Calculated properties

r²SCAN run on Ni6RhO8 (Fm-3m) finished: formation energy = -1.07 eV/atom
r²SCAN run on NiGe2 (Cmce, orthorhombic) finished: theoretical energy band gap = 0.00 eV
r2SCAN+rVV10 run on Y6Mg3O2N2Se6F2(1-22) surface (P-1, triclinic) finished: valence band maximum below the vacuum level = 5.10 eV
r2SCAN+rVV10 run on Cu4Ga3AlTe8 (P-4m2) finished: formation energy = -0.33 eV/atom
RPBE run on TaNiP (Pnma), (210) surface finished: hydrogen adsorption energy calculated with the RPBE functional = -0.48 eV, sulfur adsorption energy calculated with the RPBE functional = -1.60 eV, RPBE adsorption energy of H relative to that of S = 1.12 eV
HSE06+D3 run on wurtzite MgSe (P63mc, hexagonal) finished: theoretical Eg^dir = 3.81 eV, bandgap calculated with spin–orbit coupling (SOC) = 3.70 eV, mass density = 3.40 g/cm3, energy relative to competing phases = 87 meV atom⁻¹ [experimental value: MgSe (halite type, Fm-3m): density = 4.27 g/cm³; MgSe (zincblende, F-43m): band gap = 4.0 eV]
r²SCAN run on LuPt2Cu (P4/mmm, tetragonal) finished: atomic volume = 16.1 Å^3/atom
r2SCAN+rVV10 run on MgBeI4 (I222), (210) surface finished: specific surface energy = 0.10 J m-2
r2SCAN+U+rVV10 run on Cu23O12(0001) surface (P-3m1, trigonal) finished: specific surface energy = 0.68 J m-2
r²SCAN run on Ti16IrPt15Ge16 (I-43m, cubic) finished: mass density = 9.96 g/cm3, energy relative to competing phases = 1 meV atom⁻¹, E_coh = 5.74 eV/atom, DOS at the Fermi level = 0.25 per eV per atom
r²SCAN run on B33 HfPt (Cmcm) finished: mass density = 16.63 g/cm3, energy relative to competing phases = -139 meV atom⁻¹, E_coh = 7.24 eV/atom, DOS at the Fermi level = 0.40 per eV per atom
r2SCAN+rVV10 run on SrBi2Se4 (R-3m, rhombohedral) finished: mass density = 6.59 g/cm3, energy relative to competing phases = 37 meV atom⁻¹, E_coh = 3.50 eV/atom
r2SCAN+rVV10 run on CaYSi2Te6 (R3) finished: formation energy = -0.78 eV/atom
r²SCAN run on SrCaBN2H (Pnma, orthorhombic) finished: net spin moment = 0.00 Bohr magnetons per atom
r2SCAN+rVV10 run on In5Bi2Te (Cm, monoclinic) finished: net spin moment = 0.00 Bohr magnetons per atom
HSE run on wurtzite-derived Mg2PN3 finished: theoretical energy band gap = 5.11 eV [experimental value: optical gap = 5.0 eV (at an unstated temperature, by diffuse reflectance spectroscopy)]